Calculated properties

At the HSE06 hybrid DFT level, the (1 1 0) surface of cubic Cs₂RbGaF₆ (Fm-3m) (9.7 Å thin film) shows an E_surf of 0.32 J/m^2. According to AM05, the point defect Cd_Au (6-fold site) in rhombohedral YPdAu₄ (R3m) (dopant: Cd, 6.25%) has an electronic DOS in a window of about ±0.4 eV centered on the Fermi energy of 0.422 states/eV per atom. According to r2SCAN-L, triclinic Zr₅TaAsN₅ (P1) (well-separated dopants) has an electronic DOS in a window of about ±0.4 eV centered on the Fermi energy of 0.370 states/eV per atom. At the M11 level, rhombohedral tetraarsenic triselenide (R-3m) (remark: doubtful: the k-points may have missed a band edge, or a crossing of bands) shows a theoretical maximum gap around the Fermi energy of 1.746 eV and a theoretical ε(lowest unoccupied) − ε(highest occupied) of 1.746 eV. According to DFT-LDA, the (010) surface of Sc3NiCu2 (Cmmm) (20.2 Å film) (remark: doubtful: it includes the strain energy of another functional's geometry) has an E_surf of 1.48 J/m^2. At the DFT-LDA level, tetragonal Ca₂MgAg₄Al₃ (P-4m2) shows an electronic DOS in a window of about ±0.4 eV centered on the Fermi energy of 0.518 states/eV per atom. According to r2SCAN meta-GGA, the point defect Sr_Na in hexagonal Na₃Ca₃InP₄ (P6₃mc) (on 1 of 12 sublattice sites) has an a-axis lattice constant of 9.381 Å, a c-axis lattice parameter of 7.073 Å, an avg. dopant–NN distance (6 neighbors) of 3.182 Å and a relative change in volume per atom of 0.973 %. According to GGA-PBEsol, the point defect Cd_Si in α-cristobalite silica (on 1 of 8 sublattice sites) has a substitution energy E_sub of 10.40 eV. At the HSE06 hybrid DFT level, the point defect Ga_Ag in 3R-silver aluminate (on 1 of 7 sublattice sites) shows a theoretical maximum gap around the Fermi energy of 1.859 eV and a theoretical ε(lowest unoccupied) − ε(highest occupied) of 1.859 eV. In experiments on undoped AgAlO2 (R-3m), the optical gap is 3.6 eV (powder, diffuse reflectance). According to HSE12s, a neutral W-on-Pt antisite (site 1 of 2) in WMo5Ir4Pt2 (Pmm2) (48-atom cell) has an electronic DOS in a window of about ±0.4 eV centered on the Fermi energy of 0.549 states/eV per atom. At the rSCAN level, infinite-layer CaFeO₂ (P4/mmm) (remark: doubtful: it includes the strain energy of another functional's geometry) shows a formation energy referenced to the Fm-3m phases of CaO and FeO of 148.2 meV atom⁻¹. According to MACE-MPA-0 (machine-learned potential), rhombohedral HgPbO₃ (R-3) (remark: without LO-TO splitting) has a top zone-centre optical mode of 500 cm⁻¹. At the MACE-MPA-0 (machine-learned potential) level, Zr2Mo3Si4 (P21/c) (remark: without LO-TO splitting) shows a top zone-centre optical mode of 393 cm⁻¹. At the GGA-PBEsol level, the point defect V_Ru[0] in rhombohedral La₂Ru₃Fe (R-3m) (24-site supercell) shows an electronic DOS in a window of about ±0.4 eV centered on the Fermi energy of 1.135 states/eV per atom, a spin polarization near the Fermi level of -20.35 %, a net μ_spin per cell of 9.802 Bohr magnetons and a highest spin moment of any atom of 2.392 Bohr magnetons. According to HSE06 hybrid DFT, a neutral Sn-on-Si antisite (site 1 of 3) in Sn7Ge6Si3 (Pm) (32-atom cell, from the pure elements) (remark: doubtful: it includes the strain energy of another functional's geometry) has a ΔEf of -0.15 eV. At the r2SCAN meta-GGA level, MgCo4Ga3 (R-3m) shows an a-axis lattice constant of 4.054 Å and a c-axis lattice parameter of 19.86 Å. At the r2SCAN+D3(BJ) level, the point defect Ta_Pt[0] (site 1 of 2) in monoclinic TaSnPt₂Se₈ (Pm) (24-site supercell) shows an electronic DOS in a window of about ±0.4 eV centered on the Fermi energy of 0.310 states/eV per atom. At the GGA-PBEsol level, the (1 1 0) surface of tetragonal Nb₄RhPt₃ (P4/mmm) (7.9 Å thin film) shows an electronic DOS in a window of about ±0.2 eV centered on the Fermi energy of 1.123 states/eV per atom. According to r2SCAN meta-GGA, the (1 1 0) surface of tetragonal calcium squarate (I4₁/amd) (4.9 Å thin film) has an E_surf of 0.42 J/m^2. According to HSE06 hybrid DFT, the (0 0 1) surface of triclinic Sc₂GeTe₄ (P-1) (12.8 Å thin film) (remark: doubtful: it includes the strain energy of another functional's geometry) has an E_surf of 0.85 J/m^2. At the DFT-LDA level, the (11-20) surface of rhombohedral CsRhSe₂ (R3m) (7.8 Å thin film) shows an electron affinity of 2.75 eV. At the PET-OMat-S (machine-learned potential) level, the point defect V_S[0] (site 3 of 5) in a sheet of Hf₂TiS₅Se (supercell size: 27 atoms, reference: pure elements) shows a ΔEf of 2.57 eV. At the DFT-LDA level, kesterite CZTSe shows a theoretical ε(lowest unoccupied) − ε(highest occupied) of 0.035 eV. At the PET-OMat-S (machine-learned potential) level, Cs4KNaAs2 (P-6m2) shows a mean atomic volume of 44.5 Å^3/atom.